Q: What does PBE0 give for Mg8NiSc15O32 (C2/m)?
A: The calculated band gap is 3.29 eV.

In experiments on BaZrO3 (cubic perovskite, Pm-3m), the band gap is 5.3 eV.
Q: What does HSE give for barium zirconium oxide (I4/mcm)?
A: The calculated band gap is 4.73 eV.

Q: What does r2SCANh give for ZrTi$_{7}$Sn$_{16}$O$_{32}$ (I222)?
A: The calculated band gap is 1.94 eV.

Experimentally, Y2AlGe3 (Pnma) has a band gap of 0 eV (a metal, no gap).
Q: What does r²SCAN give for Y$_{2}$AlGe$_{3}$ (Pnma)?
A: The calculated band gap is 0.00 eV.

Task: estimate the HSE result for PtSnSe (P2$_{1}$3).
Answer: calculated band gap 0.77 eV

Q: What does r²SCAN give for Sr$_{6}$Pt (Pnma)?
A: The calculated band gap is 0.00 eV.

Q: What does HSE06 with spin-orbit coupling give for Ag$_{2}$ZrTe$_{3}$ (C2/m)?
A: The calculated band gap is 0.76 eV.

Q: What does HSE give for ZnMo$_{8}$O$_{10}$ (I4$_{1}$md)?
A: The calculated band gap is 0.00 eV.

Q: What does r²SCAN give for Li$_{4}$MgHg (P2$_{1}$/m)?
A: The calculated band gap is 0.00 eV.

Experiment gives ZnTiO3 (R-3) a band gap of 3.1 eV.
Q: What does GW (G₀W₀@r2SCAN) give for ecandrewsite (zinc metatitanate) (start: r²SCAN)?
A: The calculated band gap is 5.17 eV.

Q: What does HSE give for Ga$_{4}$SnSb$_{2}$Se (I$\bar{4}$)?
A: The calculated band gap is 0.44 eV.

In experiments on Mg0.2Zn0.8O (wurtzite, P63mc), the band gap is 3.58 eV (film, 300 K, UV-Vis transmittance and reflectance).
Q: What does r²SCAN give for MgZn$_{4}$O$_{5}$ (P3m1)?
A: The calculated band gap is 1.45 eV.

Task: estimate the r²SCAN result for ScAs$_{5}$ (P2$_{1}$/m).
Answer: calculated band gap 0.17 eV

Q: What does GW (G₀W₀@r2SCAN) give for Sr$_{3}$CaN$_{2}$I$_{2}$ (Cm) (start: r²SCAN)?
A: The calculated band gap is 3.15 eV.

Task: estimate the HSE result for cristobalite-type boron arsenate.
Answer: calculated band gap 6.83 eV

Q: What does r2SCANh give for Zn$_{32}$O$_{15}$Se$_{16}$S (I$\bar{4}$)?
A: The calculated band gap is 1.66 eV.

Q: What does HSE give for ScAlN$_{2}$ (Pna2$_{1}$)?
A: The calculated band gap is 4.24 eV.

Task: estimate the HSE result for In5P3Te3 (Cm).
Answer: calculated band gap 1.10 eV

Experimentally, ZrGeTe4 (Cmc21) has an optical gap of 0.5 eV (roughly, an indirect gap, at room temperature, from a Tauc plot, on bulk flakes).
Task: estimate the rev-vdW-DF2 result for ZrGeTe$_{4}$ (Cmc2$_{1}$).
Answer: calculated band gap 0.19 eV

Q: What does HSEsol give for Cu$_{9}$Al$_{27}$As$_{17}$NSe$_{18}$ (Pmm2)?
A: The calculated band gap is 1.65 eV.

In the lab, Cu2ZnSiTe4 (tetragonal, I-42m) shows a band gap of 1.47 eV.
Q: What does HSE give for kesterite-type Cu$_{2}$ZnSiTe$_{4}$?
A: The calculated band gap is 1.27 eV.

Task: estimate the HSE result for Sb(NS2)8(AsF6)7F6 (C2/m).
Answer: calculated band gap 3.35 eV

Q: What does HSE give for TiGeO$_{4}$ (F$\bar{4}$3m)?
A: The calculated band gap is 6.18 eV.

Q: What does r²SCAN give for Hf$_{2}$ZnAl$_{5}$ (Pbam)?
A: The calculated band gap is 0.00 eV.